{"compound": "TaHf7N4", "space_group": "P3m1", "system": "constrained to the TaNb7N4 lattice", "method": "rev-vdW-DF2", "theoretical bandgap energy [eV]": 0.0}
{"compound": "MoZrTi2O8", "space_group": "P422", "system": "at p = 3 GPa", "method": "HSE", "theoretical bandgap energy [eV]": 1.8}
{"compound": "WPt6Ti5", "space_group": "Cmmm", "method": "PET-OMat-S (machine-learned potential)", "remark": "without LO-TO splitting", "top zone-centre optical mode [cm⁻¹]": 271}
{"compound": "HfFeNi6", "space_group": "P4/mmm", "system": "uniaxial strain ∥ [001]: +2%", "method": "AM05", "net magnetization [μB per atom]": 0.6}
{"compound": "Pb2ZrO6", "space_group": "P-3m1", "method": "LDA", "remark": "doubtful: it includes the strain energy of another functional's geometry", "enthalpy of formation [eV/atom]": -2.0}
{"compound": "Cu2CdSiSe2Te2", "space_group": "C2", "system": "constrained to the Cu2CdSiS2Te2 lattice", "method": "r²SCAN", "50th-percentile optical transition energy [eV]": 4.340}
{"compound": "YSc2BN4", "space_group": "Pmmm", "method": "HSE", "theoretical bandgap energy [eV]": 0.9}
{"compound": "FeAl5", "space_group": "P-62m", "system": "spins ferromagnetic", "method": "rMS-RPBEl", "DOS near EF (about ±0.4 eV) [states/eV per atom]": 0.401, "spin polarization near EF [%]": 31.17, "maximum local spin moment [μB]": 0.713}
{"compound": "ZnPb2SnTe4", "space_group": "P2/m", "method": "MACE-MPA-0 (machine-learned potential)", "remark": "without LO-TO splitting", "top zone-centre optical mode [cm⁻¹]": 112}
{"compound": "In4N2PSb", "space_group": "Cm", "method": "rev-vdW-DF2", "enthalpy of formation [eV/atom]": 0.3}
{"compound": "tetragonal Lu2Ge2O7", "method": "HSE", "theoretical smallest direct gap [eV]": 5.665}
{"compound": "thiourea phase I (CH4N2S)", "system": "at p = 2 GPa", "method": "r2SCAN+D3(BJ)-ATM", "cell volume per atom [Å³/atom]": 9}
{"compound": "C4N5Se3", "space_group": "P-1", "system": "+2% biaxial strain in the (001) plane", "method": "HSE06+D3(BJ)", "theoretical bandgap energy [eV]": 0.0}
{"compound": "C7H10NO5P", "space_group": "P-1", "method": "r2SCAN+D3(BJ)", "remark": "doubtful", "reciprocal of the direction-averaged inverse hole effective mass [m_0]": 2.716}
{"compound": "Mn2Pd3Ni3", "space_group": "Pmmm", "method": "SevenNet-l3i5 (machine-learned potential)", "enthalpy of formation [eV/atom]": -0.1}
{"compound": "CsScFe2F10", "space_group": "Pmma", "method": "PBE+U", "net magnetization [μB per atom]": 0.0}
{"compound": "Sn7Si2C3", "space_group": "P3m1", "system": "at 2 GPa", "method": "OFR2", "DOS near EF (about ±0.4 eV) [states/eV per atom]": 0.377}
{"compound": "Ba3ZrTi2O9", "space_group": "Pmm2", "system": "biaxial ε∥ = +3%, (010) plane", "method": "WC", "theoretical bandgap energy [eV]": 2.1}
{"compound": "SrBaNb2O6", "space_group": "P4/mmm", "method": "SevenNet-l3i5 (machine-learned potential)", "enthalpy of formation [eV/atom]": -2.8}
{"compound": "Sb2S3", "space_group": "P21/m", "method": "GGA-PBEsol", "compression modulus [GPa]": 28, "measured": "Sb2S3 (Pnma): bulk modulus = 27.2 GPa (300 K, synchrotron powder XRD)"}
{"compound": "Mg2Al2Se5", "space_group": "P-3m1", "system": "[1-100]–[0001] shear strain: +1.5%", "method": "r²SCAN", "effective mass of electrons [m_0]": 0.21}
{"compound": "Ga4As3Sb", "space_group": "P-4m2", "method": "HSE", "theoretical smallest direct gap [eV]": 0.991, "measured": "GaAs0.75Sb0.25 (alloy, F-43m): band gap = 1.08 eV (film, 300 K, photoemission)"}
{"compound": "tetragonal LaVO4", "method": "r²SCAN", "cell volume per atom [Å³/atom]": 15, "measured": "LaVO4 (P21/c): volume = 13.91 Å³/atom (diffraction)"}
{"compound": "Sc2Rh4ZnPb", "space_group": "R-3m", "method": "r²SCAN", "stiffness matrix element C33 [GPa]": 267.6, "stiffness matrix element C44 [GPa]": 68.36, "polycrystalline Poisson's ratio ν (Hill average)": 0.306, "aggregate compressional wave velocity VP [km/s]": 5.087, "transverse sound velocity vt of the polycrystalline aggregate [km/s]": 2.691, "θD^el [K]": 356.1}